When TaAs [P-6m2] (-3% biaxial strain in the (0001) plane) is calculated with PBE, the theoretical band gap is 0.00 eV.
When Sn2PbSi5 [Cmm2] (+1% biaxial strain in the (001) plane) is calculated with r2SCAN, the longest center-to-vertex distance in the Pb coordination polyhedron is 2.778 Å and the out-of-plane strain normal to (001) is -0.835 %.
When Ba4Se3O [#221] is calculated with MACE-MPA-0 (machine-learned potential), the polycrystalline P-wave velocity is 3.915 km/s, the polycrystalline shear wave velocity is 2.259 km/s and the θ_D from elastic constants is 230.2 K.
When In3AlO6 [#146] is calculated with PBE, the formation enthalpy is -1.95 eV per atom.
When InGaAl2O6 [#146] (-3.6% biaxial strain in the (0001) plane) is calculated with GW (G₀W₀@PBE), the theoretical E_g^dir is 5.417 eV.
When LaAlO3 [#156] (on the lattice of GdAlO3) is calculated with PBEsol, the theoretical E_g^dir is 3.167 eV. As measured, unstrained LaAlO3 (R-3c) has a band gap of 5.6 eV (single crystal, optical measurement).
We ran r2SCAN on Cd2SSe [#187] (remark: without LO-TO splitting) and found that its highest phonon wavenumber at q = 0 (without LO–TO splitting) is 219 cm^-1.
We ran GW (G₀W₀@PBE) on InCl [#221] and found that its theoretical E_g^dir is 2.142 eV.
We ran PBE on Li2O [#224] and found that its theoretical E_g^dir is 3.171 eV.
When B3BiAsSb [#156] is calculated with PBE, the lowest zone-centre optic mode frequency (negative when imaginary) is 71.21 cm^-1.
We ran PBE on Cu4In3Sn [#25] (-2% uniaxial strain along [100]) and found that its longest center-to-vertex distance in the Sn coordination polyhedron is 2.820 Å and its strain averaged over the two transverse directions is 0.645 %.
We ran LDA on FeCo6Ni5 [#156] (remark: doubtful: it includes the strain energy of another functional's geometry) and found that its formation enthalpy is 0.05 eV per atom.
We ran PBEsol on lonsdaleite Si (-2.25% biaxial strain in the (0001) plane) and found that its out-of-plane strain normal to (0001) is 0.893 %.
When Cd5ZnSe6 [#146] is calculated with PBEsol, the average volume per atom is 27.2 Å3/atom.
When CSi3O8 [#12] is calculated with MACE-MPA-0 (machine-learned potential), the lowest zone-centre optic mode frequency (negative when imaginary) is -473.4 cm^-1.
When a sheet of PbPSe3 is calculated with PBEsol, the theoretical band gap is 1.47 eV.
We ran PBEsol on HfTiNbN3 [P3m1] (-0.8% biaxial strain in the (0001) plane) and found that its average volume per atom is 10.4 Å3/atom.
We ran PBE on an atomically thin sheet of NiOCl (on the lattice of CrOCl) and found that its magnetic moment per atom is 0.22 μB/atom.
When Cs2RbPb3I9 [#164] is calculated with PBE, the CBM effective mass is 0.18 m_e.
When zinc-blende CdS (+2% uniaxial strain along [001]) is calculated with PBE+D3(BJ), the average volume per atom is 25.1 Å3/atom. Experimentally, unstrained CdS (F-43m) has a volume of 24.81 Å³/atom (diffraction).
We ran PBE+D3 on SiGe2N4 [#11] (+2.25% shear strain between [001] and [010]) and found that its directional harmonic mean hole mass ⟨1/m_h*⟩⁻¹ is 1.317 m_e.
We ran LDA on Mg4SeTe3 [P3m1] and found that its static relative permittivity is 7.9.
When Sn4S7Se [#160] (-0.8% biaxial strain in the (10-10) plane) is calculated with LDA, the theoretical band gap is 0.65 eV.
We ran PET-OMat-S (machine-learned potential) on Ta3CN2 [#38] (-3.6% biaxial strain in the (001) plane) and found that its average volume per atom is 11.2 Å3/atom.